Task: estimate the r²SCAN result for Heusler NbNi2Al.
Answer: electronic DOS in a window of about ±0.2 eV centered on the Fermi energy 0.590 states/eV per atom and ⟨vF⟩ 3.418 10⁵ m/s

Task: estimate the LDA result for the (11-20) surface of CuInS2 (copper indium sulfide) in P63/mmc (film thickness 7.9 Å) (remark: doubtful: it includes the strain energy of another functional's geometry).
Answer: specific surface energy 0.60 J/m2

Q: What does rev-vdW-DF2 give for Sn on the Ga site in GaBP2 in R3m (1 out of 7) (remark: doubtful)?
A: The substitution energy E_sub is 2.11 eV.

Task: estimate the LDA result for Mo substituting for Ta in AlTaO4 in P2/c (1 in 4).
Answer: theoretical max. energy gap near EF 2.224 eV and theoretical energy separation between the highest filled and lowest empty states 0.000 eV

Q: What does PBE+D3(BJ) give for a free-standing 2D crystal of HfSn2Se6 in C2/m (2-layer)?
A: The valence band maximum below the vacuum level is 5.79 eV.

Task: estimate the PET-OMat-S (machine-learned potential) result for MgCo6Si5Ge in P-6m2.
Answer: formation enthalpy -0.40 eV atom⁻¹

Task: estimate the PBE+D3(BJ) result for ordered Cd0.5Hg0.5S0.5Te0.5 in R3m.
Answer: theoretical energy separation between the highest filled and lowest empty states 0.000 eV

Q: What does LDA give for a free-standing 2D crystal of 3R-molybdenum disulfide in R3m (3-layer) (remark: doubtful)?
A: The E_vac − E_CBM is 4.46 eV.
Experiment gives MoS2 (P63/mmc) an electron affinity of 4 eV.

Q: What does SCAN give for the (100) surface of ordered Hf0.5Zr0.5S2 in I-4m2 (film thickness 5.1 Å)?
A: The E_vac − E_CBM is 4.92 eV.

Q: What does PBE+D3(BJ) give for the (0001) surface of beta-germanium nitride in P63/m (film thickness 6.2 Å)?
A: The valence band maximum below the vacuum level is 6.27 eV.

Q: What does HSEsol give for ScInAlN3 in P3m1?
A: The theoretical max. energy gap near EF is 2.818 eV and the theoretical energy separation between the highest filled and lowest empty states is 2.818 eV.

Task: estimate the LDA result for the (0001) surface of ScAu3 in P63/mmc (12.0 Å film).
Answer: theoretical bandgap energy 0.00 eV

Q: What does r²SCAN give for ordered Ge0.75Si0.25 in P-4m2?
A: The theoretical max. energy gap near EF is 0.438 eV and the theoretical energy separation between the highest filled and lowest empty states is 0.438 eV.

Q: What does MACE-MPA-0 (machine-learned potential) give for Pd4Ni2Sn2Ge in Pm?
A: The average volume per atom is 15.9 Å^3/atom.

Q: What does LAK give for a free-standing 2D crystal of ordered WSe1.5Te0.5 in C2/m (2-layer)?
A: The electron band mass is 0.66 m_0.

Q: What does GGA-PBEsol give for neutral Li at an interstitial site in ordered Ge0.25Si0.75O2 in C2 (24-atom simulation cell)?
A: The maximum host-atom displacement Δr_max is 0.220 Å.

Task: estimate the GGA-PBE result for a neutral Ge-on-Si antisite defect (next to 3 Ge, 2 Si and 5 W) in WGeSi in Fmm2 (27-atom simulation cell).
Answer: average outward movement of the atoms coordinating the defect site 0.022 Å and maximum host-atom displacement Δr_max 0.033 Å

Q: What does GGA-PBEsol give for wurtzite BeO in P63mc?
A: The lattice parameter along the a axis is 2.695 Å, the lattice parameter c is 4.376 Å, the mass density is 3.018 g/cm3, the average nearest-neighbor distance ⟨dNN⟩ is 1.645 Å and the shortest interatomic distance is 1.645 Å.
In the lab, it shows a = 2.693, c = 4.395 Å (bromellite) and a density of 3.01 g/cm³ (wurtzite, X-ray density).

Task: estimate the GGA-PBEsol result for 4H-BaMnO3 in P63/mmc (remark: not the ground state).
Answer: max. atomic spin moment ms 2.388 μ_B
Measurements on BaMnO3 (P63cm) find an ordered moment of 1.31 μB (for Mn, at 1.7 K, by neutron diffraction, on a powder).

Q: What does GGA-PBE give for a neutral Al vacancy in ScAlO3 in R3c (40-atom cell, from the pure elements) (remark: doubtful: it includes the strain energy of another functional's geometry)?
A: The formation enthalpy is 11.87 eV.

Task: estimate the GGA-PBE result for the (100) surface of GeTiO4 in P-421m (9.1 Å film).
Answer: E_vac − E_CBM 5.76 eV

Task: estimate the GGA-PBEsol result for a neutral Si-on-N antisite (site 4 of 4) in alpha-Si3N4 in P31c (28-atom cell).
Answer: M_tot per cell 1 μ_B and max. atomic spin moment ms 0.255 μ_B

Task: estimate the LDA result for Pb substituting for Ta in TaNb2C3 in Immm (under +2% of biaxial strain in the (001) plane ({110} on the underlying cubic axes), 1 in 5).
Answer: electronic DOS in a window of about ±0.4 eV centered on the Fermi energy 0.309 states/eV per atom

Q: What does r²SCAN give for Zn on the Al site in YInScAlO6 in R3 (1 out of 4)?
A: The M_tot per cell is 1 μ_B and the max. atomic spin moment ms is 0.136 μ_B.